Crystal, Symmetry, Case, Theory, Remark, Result, experiment
B1 PbS, -, uniaxial [110] strain of -1.5%, LDA, -, mean atomic volume 25 Å^3/atom, "unstrained PbS (Fm-3m): volume = 26.06 Å³/atom (250 K, diffraction)"
NbO, P-6m2, -, OFR2, -, mean atomic volume 11 Å^3/atom, NbO (Pm-3m): volume = 12.44 Å³/atom (diffraction)
VTe2, P-3m1, +3.6% shear deformation between [1-100] and [0001], HSE06+D3(BJ), -, total magnetic moment per atom 0.5 μB per atom, -
TiSi4C5, I-4, -, r2SCAN, -, Hill shear modulus 132.7 GPa; E_VRH 329.3 GPa; elastic modulus C11 359.0 GPa; elastic modulus C12 124.2 GPa; elastic modulus C13 149.6 GPa, -
AgKCsSb, P21/m, -, vdW-DF-cx, -, E_f -0.5 eV/atom, -
wurtzite BeO, -, ε_biax = +1% in the (10-10) plane, LDA, -, lowest Γ-point phonon frequency excluding acoustic modes (imaginary reported as negative) 326.4 cm⁻¹; average high-frequency dielectric constant 3.106; mean long-wavelength refractive index 1.762, "unstrained BeO (P63mc): refractive index = 1.73; unstrained BeO (alpha, P63mc): electronic permittivity = 3 (300 K, approximate)"
Cu2HgSiSeTe3, Cm, -1.2% uniaxial strain along [100], AM05, -, mean atomic volume 27 Å^3/atom, -
InNa3I6, R-3, -, r2SCAN, -, E_f -1.2 eV/atom, -
AuAsTe4, C2/m, at 4.5 GPa, optB88-vdW, -, density of states within about 0.2 eV of the Fermi energy 0.473 states/eV per atom, -
Sc2AsBi, P63/mmc, pressurized to 1.5 GPa, r2SCAN, -, cell parameter a 4.005 Å; c 13.42 Å; crystal density 6.661 g cm⁻³; mean NN distance 2.803 Å; average As-site bond length (6 nearest neighbors) 2.745 Å, -
InAl3Sc4O12, P-1, -, SevenNet-0+D3(BJ) (machine-learned potential), -, Debye temperature ΘD from the average sound velocity 682.7 K, -
SnMg2GeO6, C2/m, -, PBEsol, -, electron band mass 0.26 m0, -
Pt3Ru, P4/mmm, -, PBEsol, -, density of states within about 0.2 eV of the Fermi energy 1.296 states/eV per atom; ⟨vF⟩ 3.658 10⁵ m/s; direction-averaged Drude plasma frequency 7.077 eV; in-plane Drude plasma frequency 7.573 eV; c-axis unscreened plasma energy 5.962 eV; orientationally averaged ρλ figure of merit 5.288 10⁻¹⁶ Ω m², -
Ni2B, C2/m, -, HSE06, -, density of states within about 0.2 eV of the Fermi energy 0.297 states/eV per atom, -
MgCaH2N2, Pnnm, -, PBEsol, -, E_f -0.7 eV/atom, -
CaSrS2, R-3m, ε_biax = +1% in the (10-10) plane, DD-RSH-CAM, -, calculated minimum direct band gap 4.765 eV, -
half-Heusler NbCoSb, -, fixed CoZnSb cell, HISS, "doubtful: the cells may be in different spin or electronic states, so their differences needn't come from the stated change", total magnetic moment per atom 0.3 μB per atom, -
LaTeO3F, P-1, uniaxial [100] strain of +0.5%, r2SCAN, -, largest Te–ligand distance in the first coordination shell 1.883 Å, -
Ge2PtSe5S, Cm, -, r²SCAN+rVV10, -, E_f -0.3 eV/atom, -
LiCsI2, Immm, -, AK13, doubtful, orientationally averaged effective hole mass (harmonic average) 1.469 m0, -
SnInAgMg, Cm, -, LDA, -, mean atomic volume 23 Å^3/atom, -
RhZrLiGe, F-43m, -, PBEsol, -, Hill shear modulus 70.86 GPa; E_VRH 183.4 GPa; elastic modulus C11 205.7 GPa; elastic modulus C12 120.2 GPa; elastic modulus C44 99.37 GPa, -
InTlThF6, P-6, ε_biax = -1.5% in the (0001) plane, r2SCAN, -, cell parameter a 6.751 Å; c 3.875 Å; crystal density 7.222 g cm⁻³; mean NN distance 2.427 Å; shortest In nearest-neighbour distance 2.671 Å; largest In–ligand distance in the first coordination shell 2.991 Å, -
AgNaSn2Cl6, R3, -, HSE06, -, E_f -1.1 eV/atom, -
MgCu2Sn2, C2/m, -, AM05, -, E_f 0.0 eV/atom, -
ScSbSe3, P21/m, -, DD-r²SCANH, -, calculated E_gap 1.2 eV, -
Lu2AsBi, R-3m, ε_biax = -1.2% in the (0001) plane, WC, -, density of states within about 0.2 eV of the Fermi energy 0.194 states/eV per atom; ⟨vF⟩ 6.900 10⁵ m/s, -
Au3NbSe2Te2, Cmm2, -, PBEsol, -, mean atomic volume 28 Å^3/atom, -
MgRbAsCl6, P312, -, r2SCAN, without LO-TO splitting, maximum zone-center phonon frequency (no LO-TO splitting) 316 cm⁻¹, -
LaZnSi, P4/nmm, -, PBEsol, -, bulk modulus 56 GPa, -
IrCo7, Fm-3m, -, HSE06, without LO-TO splitting, maximum zone-center phonon frequency (no LO-TO splitting) 301 cm⁻¹, -
AlAuYLi, F-43m, -, HSE06, doubtful: it includes the strain energy of another functional's geometry, E_f -0.7 eV/atom, -